With DFT (PBEsol), we obtain for BaSr (P6̄m2, No. 187) an atomic volume of 54.8 Å³/atom.
Calculations on HgMgTe₂ (P3m1, No. 156) with WC yield an elastic Debye temperature θ_D of 149.2 K.
Calculations on Hf₃Sb (Pm3̄m, No. 221) with rSCAN yield an E_form of -0.29 eV per atom.
With DFT (PBEsol), we obtain for In3Ir2Ag (P4/mmm) a lowest q = 0 optical phonon frequency ν_opt (minus sign if imaginary) of 40.92 cm-1.
Calculations on Hf₃S₅Se₅Sn₂ (P3m1, No. 156) with rVV10 yield an elastic tensor component C33 of 38.99 GPa, an elastic tensor component C44 of 8.84 GPa and a Poisson's ratio from the Hill-averaged bulk and shear moduli of 0.255.
With QSGW, we obtain for BGa₃P₄ (P4̄m2, No. 115) (+0.75% biaxial strain in the (001) plane) a calculated minimum vertical band gap of 1.720 eV.
With DFT (PBEsol), we obtain for BeO₂ (Pa3̄, No. 205) (+2% biaxial strain in the (001) plane) an atomic volume of 6.6 Å³/atom.
Calculations on CTaZr (P31m, No. 157) with optB86b-vdW yield a D(E) averaged from about 0.2 eV below to about 0.2 eV above E_F of 0.703 states/eV per atom.
Calculations on CsF₆KZr (P312, No. 149) (-3% biaxial strain in the (10-10) plane) with hybrid DFT (HSE06) yield a calculated band-gap energy of 8.91 eV.
With DFT (LDA), we obtain for Mg2ScSn (P4/mmm) (remark: without LO-TO splitting) a highest Γ-point phonon frequency of 278 cm-1.
With DFT (r2SCAN), we obtain for AlGa₂N₄Sc (I4̄, No. 82) (remark: without LO-TO splitting) a highest Γ-point phonon frequency of 677 cm-1.
Calculations on HfLi₂Zn₃ (P4/mmm, No. 123) with hybrid DFT (HSE06) yield a calculated band-gap energy of 0.00 eV.
Calculations on Br₆SnSr (Fm3̄m, No. 225) with DFT (PBEsol) (remark: without LO-TO splitting) yield a highest Γ-point phonon frequency of 198 cm-1.
Calculations on PdRh3 (P-6m2) with AM05 yield an atomic volume of 13.7 Å³/atom.
Calculations on Na₂SSnTe₃Zn (Cm, No. 8) with DFT (r2SCAN) yield an E_form of -0.68 eV per atom.
With hybrid DFT (HSE06), we obtain for Ge₃PbTi₈ (Imm2, No. 44) (at 7.5 GPa) an atomic volume of 15.5 Å³/atom.
With DFT (PBEsol), we obtain for AuBa₂ (R3̄m, No. 166) an elastic tensor component C13 of 7.44 GPa, an elastic tensor component C33 of 13.75 GPa, an elastic tensor component C44 of 4.86 GPa, an isotropically averaged Drude plasma energy of 3.009 eV, an intraband plasma frequency ω_p (E ∥ ab) of 2.934 eV and a Drude plasma frequency for light polarized along c of 3.154 eV.
Calculations on β-InSe (+2% uniaxial strain along [1-100], other dimensions held) with HSE06+D3 yield a calculated minimum vertical band gap of 1.100 eV, a total energy per atom referenced to zero strain of 2.362 meV atom⁻¹ and an applied uniaxial stress (σ > 0 for tension) of 1.290 GPa. Measurements on unstrained InSe (P63/mmc) find a band gap of 1.34 eV (12 K, photoluminescence).
Calculations on Al₃Cu₂Rh (P3̄m1, No. 164) with DFT (PBEsol) yield a lowest q = 0 optical phonon frequency ν_opt (minus sign if imaginary) of 108.3 cm-1, a basal-plane ρ_e-ph at 300 K of 7.450 μΩ·cm, a c-axis electron-phonon resistivity at 300 K of 11.19 μΩ·cm, a λ_e-ph of 0.249 and an electron mean free path (EMFP) at 300 K of 16.42 nm.
With HSE06+D3, we obtain for BI₃ (P6₃/m, No. 176) (at 2 GPa) a dilatation ΔV/V of -22.50 %.
With HSE12s+SOC, we obtain for NO₃Y₄ (Pm3̄m, No. 221) a calculated band-gap energy of 0.00 eV.
Calculations on AlBaGa₂Zn₂ (P3̄m1, No. 164) with PET-OMat-S (machine-learned potential) (remark: doubtful: the cell is unstable against strain in DFT) yield an elastic tensor component C11 of 69.98 GPa, an elastic tensor component C12 of 41.61 GPa, an elastic tensor component C13 of 28.42 GPa, an elastic tensor component C33 of 68.47 GPa and an elastic tensor component C44 of -97.79 GPa.
Calculations on OP₂S₂ (Cmc2₁, No. 36) (on the lattice of As2OS2) with rVV10 (remark: without LO-TO splitting) yield a highest Γ-point phonon frequency of 1080 cm-1.
Calculations on PtTi₄Zn (Cmmm, No. 65) with hybrid DFT (HSE06) yield an atomic volume of 15.9 Å³/atom.
Calculations on AsBr₅Cs₂ (I4mm, No. 107) with BLYP yield a G_H of 3.01 GPa, an isotropic Young's modulus in the Voigt–Reuss–Hill (VRH) scheme of 7.68 GPa, an elastic tensor component C11 of 10.02 GPa, an elastic tensor component C12 of 3.33 GPa, an elastic tensor component C13 of 3.80 GPa and an elastic tensor component C33 of 9.80 GPa.
Calculations on Ag₂FePbS₄ (Fmm2, No. 42) with DFT (r2SCAN) yield a net magnetic moment μ of 0.00 Bohr magnetons per atom.
Calculations on GeMoSi (C2/c, No. 15) with PET-OMat-S (machine-learned potential) yield an atomic volume of 14.5 Å³/atom.
Calculations on Cs₆OS₂ (P3̄m1, No. 164) with r²SCAN+D3(BJ) yield an ε(0) of 18.2.
Calculations on AgMg₄Rh (P4/mmm, No. 123) with HSE12s yield a lowest q = 0 optical phonon frequency ν_opt (minus sign if imaginary) of 63.24 cm-1.
Calculations on ilmenite-type ZnTiO3 (R-3) (+1.5% uniaxial strain along [0001]) with r²SCAN+D3(BJ)-ATM yield a lowest q = 0 optical phonon frequency ν_opt (minus sign if imaginary) of 136.4 cm-1, an ε_∞ (isotropic average) of 5.294, a zero-frequency electronic refractive index (directional average) of 2.301 and a birefringence (n_e − n_o) of -0.211.
With r²SCAN+rVV10, we obtain for MoO₂Sn (C2/m, No. 12) a D(E) averaged from about 0.4 eV below to about 0.4 eV above E_F of 0.243 states/eV per atom and a maximum atom-resolved spin moment of 1.730 μ_B.
Calculations on Ba₆S₅Te (C2/m, No. 12) with hybrid DFT (HSE06) yield a lowest q = 0 optical phonon frequency ν_opt (minus sign if imaginary) of 60.59 cm-1.